Within PET-MAD-S 1.6 (machine-learned potential), Sn2Zn3SeTe4 (space group Cm) is found to have a lowest optical phonon at the zone centre (negative if imaginary) of 20.96 cm⁻¹. Within PBE, monoclinic Sn2Ni3Au2 (space group C2/m, No. 12) (+0.75% [001] uniaxial strain) is found to have a longest distance from Ni to its first shell of neighbours of 2.714 Å and a mean transverse strain of -0.339 %. monoclinic Mn4ScEuP4 (space group P2/m, No. 10) (+1.6% [010] uniaxial strain) was studied in SevenNet-0 (machine-learned potential), where its volume equals 16.1 Å³ per atom. Within MACE-MPA-0 (machine-learned potential), monoclinic CoCaSi2O6 (space group C2/c, No. 15) (+1% [010] uniaxial strain) is found to have a volume of 11.7 Å³ per atom. When unstrained CoCaSi2O6 (C2/c) is measured, the volume is 11.09 Å³/atom (diffraction). Within rigid-ion Morse (force field), tetragonal SnGeO4 (space group P-421m, No. 113) is found to have a volume of 10.6 Å³ per atom. trigonal YTiO3 (space group P3m1, No. 156) was studied in PBE, where its lattice constant a equals 3.482 Å, its lattice constant c equals 5.771 Å, its density equals 5.062 g/cm³, its mean distance to the nearest neighbour equals 2.128 Å, its shortest distance from O to its first shell of neighbours equals 2.024 Å and its longest distance from O to its first shell of neighbours equals 2.941 Å. Within AM05, trigonal PtCs2C2 (space group P-3m1, No. 164) (remark: doubtful) is found to have a hole mass (harmonic mean over directions) of 0.361 m_e. Within r2SCAN, cubic potassium trifluoromanganate is found to have a volume of 14.6 Å³ per atom. Experiment gives it a volume of 14.66 Å³/atom (190 K, diffraction). Within PET-MAD-S 1.6 (machine-learned potential), cubic BaTiO3 (space group Pm-3m) (-2.4% biaxial strain in the (001) plane) is found to have an energy relative to the unstrained cell of 16.51 meV/atom and a mean in-plane stress, positive in tension of -9.021 GPa. Within PBEsol, hexagonal HgLiC12 (space group P6/mmm, No. 191) is found to have an energy of formation of -0.01 eV per atom. Within PBEsol, tetragonal InCaRbP2 (space group P-4m2, No. 115) (remark: doubtful) is found to have a hole mass (harmonic mean over directions) of 3.685 m_e. WSTe (space group R3m) was studied in r²SCAN+rVV10 (remark: without LO-TO splitting), where its top optical phonon equals 397 cm⁻¹. Within PBEsol, Al4PAs3 (space group Pmm2) (on the lattice of Ga4PAs3) is found to have a computed band gap of 1.17 eV. orthorhombic Zr3HfO8 (space group Amm2, No. 38) was studied in PBEsol, where its volume equals 11.0 Å³ per atom. Within GLLB-SC, a nanosheet of PbSnSSe (in-plane εxx = εyy = -1.5%) is found to have a computed band gap of 2.13 eV. ThNi5 (space group P6/mmm) was studied in PET-OMat-S (machine-learned potential), where its elastic constant C44 equals 70.57 GPa, its Poisson's ratio (Hill average) equals 0.312, its longitudinal speed of sound in a polycrystal equals 4.901 km/s, its transverse speed of sound in a polycrystal equals 2.562 km/s and its elastic Debye temperature equals 354.5 K. Experiment gives it a Debye temperature of 365.5 K (Haucke compound, polycrystal, calorimetric, low-temperature calorimetry).